First-principles data

monoclinic MnAu3Al (P21/m); r²SCAN+rVV10; N(E) within ~0.2 eV of EF 0.260 states/eV per atom; spin polarization P close to the Fermi level -9.35 %; largest local magnetic moment (spin contribution) 4.211 Bohr magnetons
double perovskite Ba2CoWO6; LDA; N(E) within ~0.2 eV of EF 0.476 states/eV per atom; spin polarization P close to the Fermi level -100 %; largest local magnetic moment (spin contribution) 2.531 Bohr magnetons; vs experimental value: ordered moment 2 μB (cubic double perovskite, rock-salt ordered, powder, for Co, 2 K, neutron diffraction)